Within r²SCAN, orthorhombic MgLi₂SiSe₄ in Pmn2₁ is found to have a frequency of the lowest Γ-point optical mode (negative values denote imaginary frequencies) of 51.97 cm-1, an average high-frequency dielectric constant of 4.450 and a long-wavelength index of refraction (isotropic average) of 2.110. Within HSE06, tetragonal LaAg₂GeSi in I4mm (+1.2% isotropic strain within the (001) plane) (remark: without LO-TO splitting) is found to have a highest optical phonon frequency at Γ of 356 cm-1. tetragonal Ti₂Si in I4/mcm was studied in vdW-DF3-opt1, where its formation enthalpy equals -0.68 eV per atom. Within AM05, tetragonal Fe₂Pt₃ in I4/mmm (remark: doubtful: it includes the strain energy of another functional's geometry) is found to have a formation enthalpy of -0.19 eV per atom. Within optB86b-vdW, tetragonal Ca₂La₄Sn₂PN in I4/mmm (remark: doubtful: it includes the strain energy of another functional's geometry) is found to have a formation enthalpy of -0.97 eV per atom. Within LDA, monoclinic NiCu₂Sn₄ in C2/m (+1% strain applied along the [001] axis) is found to have an atomic volume of 18.1 Å^3/atom. Within LDA, cubic NiGaAl in F4̄3m (fixed CuGaAl cell) is found to have a magnetic moment of 0.00 μ_B/atom. Within optPBE-vdW, TaS2 in R-3m is found to have an atomic volume of 20.6 Å^3/atom. In experiments on TaS2 (Fmm2), the volume is 35.06 Å³/atom (diffraction). tetragonal ordered Hf₀.₅Zr₀.₅RuSb in P4̄m2 (+1.2% strain applied along the [110] axis) was studied in PBEsol, where its atomic volume equals 20.5 Å^3/atom. tetragonal Hf₂N in I4₁/amd was studied in HSE06 (remark: without LO-TO splitting), where its highest optical phonon frequency at Γ equals 545 cm-1. CsAlS2 in C2/c (+0.8% uniaxial strain along [010]) was studied in sX-LDA, where its calculated VBM–CBM gap equals 3.82 eV. WV5N3 in P3m1 was studied in optB88-vdW (remark: doubtful: it includes the strain energy of another functional's geometry), where its formation enthalpy equals -0.81 eV per atom. Within PBEsol, tetragonal AgZn₂AlO₄ in I4̄2m (remark: doubtful: the gap is so narrow that the bands may be inverted) is found to have a hole effective mass mh* harmonically averaged over directions of 2.294 m₀. Within LDA, B2 RuAl (under biaxial strain of +1% in the (110) plane, other dimensions fixed) is found to have an average DOS within approximately ±0.2 eV of the Fermi level of 0.781 states/eV per atom, an average Fermi velocity of 5.662 10⁵ m/s, a free-carrier plasma energy averaged over all directions of 7.847 eV, a mean ρ0 × λ over crystal directions of 5.557 10⁻¹⁶ Ω m², a total energy per atom referenced to zero strain of 4.243 meV per atom and an average in-plane stress (σxx + σyy)/2 (tensile > 0) of 5.237 GPa. Within rVV10, Cd4Sb3AsBr4 in Cm is found to have a bulk modulus of 19 GPa. Within HSE06, D022 VNi₃ (+0.75% isotropic strain within the (001) plane) is found to have an average DOS within approximately ±0.2 eV of the Fermi level of 0.355 states/eV per atom, an average Fermi velocity of 4.613 10⁵ m/s, a total energy per atom referenced to zero strain of 1.282 meV per atom and an average in-plane stress (σxx + σyy)/2 (tensile > 0) of 2.528 GPa. Within r²SCAN, tetragonal HfAgGa₂ in P4/mmm (fixed NbAgGa₂ cell) is found to have a room-temperature resistivity of 12.5 micro-ohm cm. Within r²SCAN, orthorhombic Ag₂CuIn in Pmmm is found to have an atomic volume of 16.9 Å^3/atom. Within PET-MAD-S 1.6 (machine-learned potential), tetragonal ZrNb₂CN₂ in I4mm is found to have a G_Hill of 137.5 GPa, a Hill-averaged Young's modulus of 346.8 GPa, an elastic tensor component C11 of 429.2 GPa, an elastic tensor component C12 of 228.8 GPa, an elastic tensor component C13 of 98.23 GPa and an elastic tensor component C33 of 472.2 GPa. Within PBEsol, cubic FrRbLuInI₆ in F4̄3m is found to have an average high-frequency dielectric constant of 4.408, a long-wavelength index of refraction (isotropic average) of 2.099 and an optical anisotropy Δn (ne − no) of 0.000. Within PBE0-1/3, rhombohedral NaYS₂ in R3̄m is found to have a calculated VBM–CBM gap of 4.58 eV. Experiment gives NaYS2 (R-3m) a band gap of 4.01 eV (doped, band edge in photoluminescence excitation). monoclinic Ba₂CuAgCd₂S₅ in Cm (+0.75% isotropic strain within the (001) plane) was studied in evGW0@PBEsol, where its calculated lowest direct bandgap equals 1.744 eV. Within TPSS, tetragonal ordered TiPtGe₀.₅Si₀.₅ in P4̄m2 (under biaxial strain of +2.4% in the (001) plane, other dimensions fixed) is found to have a total energy per atom referenced to zero strain of 15.61 meV per atom and an average in-plane stress (σxx + σyy)/2 (tensile > 0) of 7.775 GPa. tetragonal MgBeSi₂As₄ in I4̄ was studied in rSCAN (remark: doubtful: it includes the strain energy of another functional's geometry), where its formation enthalpy equals -0.32 eV per atom. Within HSE12, cubic Ni₇Ge in Fm3̄m (remark: doubtful) is found to have an atomic volume of 11.3 Å^3/atom. Within r2SCAN+D3(BJ), monoclinic KNaYScS₄ in P2/m is found to have a formation enthalpy of -2.16 eV per atom. Pt3In4 in R-3m was studied in PBEsol (remark: doubtful: the cell is unstable against strain in DFT), where its elastic tensor component C11 equals 165.2 GPa, its elastic tensor component C12 equals 134.2 GPa, its elastic tensor component C13 equals 97.88 GPa, its elastic tensor component C33 equals 190.4 GPa and its elastic tensor component C44 equals 21.06 GPa. Within LDA, cubic Hf₃WC₄ in Pm3̄m is found to have a formation enthalpy of -0.79 eV per atom. Within PET-OMAD-S (machine-learned potential), tetragonal LaCdSi in I4₁md (remark: without LO-TO splitting) is found to have a highest optical phonon frequency at Γ of 308 cm-1. CsKZrF6 in P312 was studied in r²SCAN, where its G_Hill equals 6.42 GPa, its Hill-averaged Young's modulus equals 17.04 GPa, its Poisson's ratio from the Hill-averaged bulk and shear moduli equals 0.326, its polycrystalline longitudinal sound velocity equals 2.877 km s⁻¹ and its polycrystalline shear wave velocity equals 1.462 km s⁻¹. Within PET-OMAD-S (machine-learned potential), trigonal Lu₃GeS₂ in P3̄m1 is found to have an atomic volume of 20.2 Å^3/atom. tetragonal BaZrO₃ in I4/mcm (-1.5% isotropic strain within the (001) plane) was studied in HSE06+BSE, where its Eb (lowest direct exciton) equals 0.449 eV and its RI at 589 nm (incl. excitons) equals 2.236.